Computed values

| compound | symmetry | system | functional | remark | result | experiment |
|---|---|---|---|---|---|---|
| VNiAs2 | Pmn21, orthorhombic | uniaxial [100] strain of +1.6% | PBE | - | net magnetization 0.25 μB per atom | - |
| SnO | - | two-dimensional crystal | MACE-MPA-0 (machine-learned potential) | without LO-TO splitting | highest phonon wavenumber at q = 0 (without LO–TO splitting) 410 cm-1 | - |
| NiPd2IrGe2 | P-4m2, tetragonal | +2.4% [100] uniaxial strain, lateral dimensions fixed | PBEsol | - | density of states within about 0.2 eV of the Fermi energy 0.382 states/eV per atom; strain energy per atom 5.474 meV/atom; uniaxial tensile stress (negative in compression) 5.240 GPa | - |
| ordered W0.5Mo0.5N | Pmc21, orthorhombic | -1.5% (100) biaxial strain | PBEsol | - | V/N 9.7 Å3/atom | - |
| Ca2FeO3Cl | - | sheet, -2% biaxial strain in its plane | PBE | - | workfunction 4.82 eV | - |
| PdPtFe2 | Cmcm, orthorhombic | - | WC | - | density of states within about 0.4 eV of the Fermi energy 0.775 states/eV per atom; spin polarisation in the vicinity of the Fermi level -50.05 %; maximum spin magnetic moment on a single atom 2.989 Bohr magnetons | - |
| BiPO4 | Cmcm, orthorhombic | - | PBEsol | - | V/N 13.3 Å3/atom | BiPO4 (P21/m): volume 13.44 Å³/atom (diffraction) |
| ordered ScHf2.5Zr0.5N | Amm2, orthorhombic | -2.25% (100) biaxial strain | PBEsol | - | density of states within about 0.2 eV of the Fermi energy 0.653 states/eV per atom; strain energy per atom 16.60 meV/atom; half-trace of the in-plane stress tensor (compression negative) -6.705 GPa | - |
| AlB2-type TiB2 | P6/mmm | -1% biaxial strain in the (11-20) plane | r2SCAN | - | minimum optical phonon frequency ω_min at the Γ point (imaginary modes negative) 525.4 cm-1 | - |
| GaAlNP | R3m | - | PET-OMAD-S (machine-learned potential) | - | formation energy from the elements -0.53 eV/atom | - |
| SnPbO2 | Cm | - | rVV10 | - | V/N 19.1 Å3/atom | - |
| TaNbN2 | Cm | +2.4% uniaxial strain along [001] | LDA | - | longest Nb bond length in the first coordination shell 2.166 Å; avg. transverse strain ε_T -0.606 % | - |